## InGaAl2P4 (R3m), Se substituting for P (next to 3 Al and 1 Ga), 1 in 16
r²SCAN results
unit-cell edge length a: 3.963 Å
lattice constant c: 38.54 Å
average bond length at the dopant site (4 nearest neighbors): 2.540 Å
relative variation of the volume per atom: 0.860 %

## tetragonal FeAuZn (No. 129), Mo incorporated on the Fe sublattice, 1 in 8
r²SCAN results
unit-cell edge length a: 3.073 Å
lattice constant c: 9.306 Å
average bond length at the dopant site (9 nearest neighbors): 2.611 Å
relative variation of the volume per atom: 1.596 %

## tetragonal AgBiCr2O8 (No. 82), Mo incorporated on the Cr sublattice (site 1 of 2), 1 in 8
r²SCAN results
unit-cell edge length a: 5.098 Å
lattice constant c: 11.63 Å
average bond length at the dopant site (4 nearest neighbors): 1.775 Å
relative variation of the volume per atom: 1.158 %

## In7PAsSb5 (P1)
r²SCAN results
unit-cell edge length a: 4.524 Å
length of lattice vector b: 7.840 Å
lattice constant c: 13.56 Å

## MgRu2B2 (P4/mbm), Co substituting for Ru, 1 in 12
r²SCAN results
unit-cell edge length a: 6.059 Å
lattice constant c: 2.861 Å
average bond length at the dopant site (6 nearest neighbors): 2.213 Å
relative variation of the volume per atom: -0.794 %

## tetragonal Pt3Al (No. 127), Ga incorporated on the Pt sublattice (site 2 of 3), 1 in 24
r²SCAN results
unit-cell edge length a: 5.459 Å
lattice constant c: 7.910 Å
average bond length at the dopant site (13 nearest neighbors): 2.802 Å
relative variation of the volume per atom: -0.100 %

## Sn3GeSi6 (Cm)
r²SCAN results
unit-cell edge length a: 13.61 Å
length of lattice vector b: 4.088 Å
lattice constant c: 10.05 Å

## tetragonal Rb2MgCl2Br2 (No. 139)
r²SCAN results
unit-cell edge length a: 5.022 Å
lattice constant c: 17.02 Å

## MnPd6Sb (P4/mmm)
r²SCAN results
unit-cell edge length a: 3.981 Å
lattice constant c: 7.864 Å
mass per unit volume: 10.86 g/cm³
mean nearest-neighbour (NN) spacing: 2.782 Å
Sb–neighbour distance averaged over the 12 closest atoms: 2.821 Å

## BaLaNO (Pmc21), P substituting for N, 12.5% P
HSE results
unit-cell edge length a: 4.254 Å
length of lattice vector b: 7.385 Å
lattice constant c: 6.216 Å
average bond length at the dopant site (4 nearest neighbors): 2.885 Å
relative variation of the volume per atom: 2.905 %

## BaCaZn2Ge2 (P-3m1)
GGA-PBEsol results
unit-cell edge length a: 4.332 Å
lattice constant c: 8.723 Å
mass per unit volume: 5.310 g/cm³
mean nearest-neighbour (NN) spacing: 2.766 Å
shortest interatomic distance: 2.503 Å

## tetragonal HfZrNb2Sn2 (No. 107), Ga incorporated on the Sn sublattice (next to 4 Hf, 4 Nb and 1 Zr), 1 in 10
r²SCAN results
unit-cell edge length a: 4.026 Å
lattice constant c: 15.41 Å
average bond length at the dopant site (9 nearest neighbors): 2.815 Å
relative variation of the volume per atom: -1.164 %

## orthorhombic ZrMoSi (No. 62), Au incorporated on the Mo sublattice, 25% Au
r²SCAN results
unit-cell edge length a: 6.975 Å
length of lattice vector b: 3.614 Å
lattice constant c: 8.096 Å
average bond length at the dopant site (6 nearest neighbors): 2.712 Å
relative variation of the volume per atom: 0.793 %

## rock salt ScSe, I incorporated on the Se sublattice, 1 in 16
r²SCAN results
unit-cell edge length a: 5.499 Å
average bond length at the dopant site (6 nearest neighbors): 2.988 Å
relative variation of the volume per atom: 2.090 %

## TiAl3-type TaPd3, Nb incorporated on the Ta sublattice, 1 in 9
r²SCAN results
unit-cell edge length a: 3.895 Å
lattice constant c: 8.011 Å
average bond length at the dopant site (12 nearest neighbors): 2.786 Å
relative variation of the volume per atom: 0.060 %

## tetragonal VMnAl2 (No. 123), Ni incorporated on the Mn sublattice, 1 in 8
GGA-PBEsol results
unit-cell edge length a: 2.690 Å
lattice constant c: 7.342 Å
average bond length at the dopant site (12 nearest neighbors): 2.598 Å
relative variation of the volume per atom: -0.750 %

## A15 Mo3Sn (No. 223), Cu incorporated on the Mo sublattice, 1 in 24
r²SCAN results
unit-cell edge length a: 5.089 Å
average bond length at the dopant site (14 nearest neighbors): 2.956 Å
relative variation of the volume per atom: -0.260 %

## Ba2AuCu (Fm-3m)
r²SCAN results
unit-cell edge length a: 7.903 Å
mass per unit volume: 7.201 g/cm³
mean nearest-neighbour (NN) spacing: 3.422 Å
shortest interatomic distance: 3.422 Å

## triclinic MgMo3S4 (No. 2), Sb incorporated on the S sublattice (site 3 of 4), 1 in 16
r²SCAN results
unit-cell edge length a: 6.609 Å
length of lattice vector b: 6.624 Å
lattice constant c: 6.801 Å
average bond length at the dopant site (6 nearest neighbors): 2.804 Å
relative variation of the volume per atom: 2.113 %

## orthorhombic MgLa2Zn4In3 (No. 21)
r²SCAN results
unit-cell edge length a: 6.347 Å
length of lattice vector b: 6.355 Å
lattice constant c: 11.30 Å

## FePd2Cu, (100)-oriented slab, about 8 Å thick ({110} on the underlying tetragonal axes)
GGA-PBEsol results
unit-cell edge length a: 3.879 Å
length of lattice vector b: 7.002 Å
mean nearest-neighbour (NN) spacing: 2.563 Å
thickness between the outermost atoms: 5.820 Å

## Rb2SiS3 (C2/m), Se substituting for S (site 1 of 3), 16.7% Se
HSE results
unit-cell edge length a: 13.49 Å
length of lattice vector b: 6.987 Å
lattice constant c: 9.806 Å
average bond length at the dopant site (2 nearest neighbors): 2.345 Å
relative variation of the volume per atom: 2.181 %

## cubic IrO2 (No. 205), N incorporated on the O sublattice, 1 in 16
r²SCAN results
unit-cell edge length a: 4.900 Å
average bond length at the dopant site (3 nearest neighbors): 1.950 Å
relative variation of the volume per atom: -0.138 %

## CrB-type SrGe (Cmcm)
r²SCAN results
unit-cell edge length a: 4.829 Å
length of lattice vector b: 11.37 Å
lattice constant c: 4.198 Å
mass per unit volume: 4.617 g/cm³
mean nearest-neighbour (NN) spacing: 2.962 Å
shortest interatomic distance: 2.637 Å
expt.: a = 4.808, b = 11.36, c = 4.169 Å (on the paper's own axes)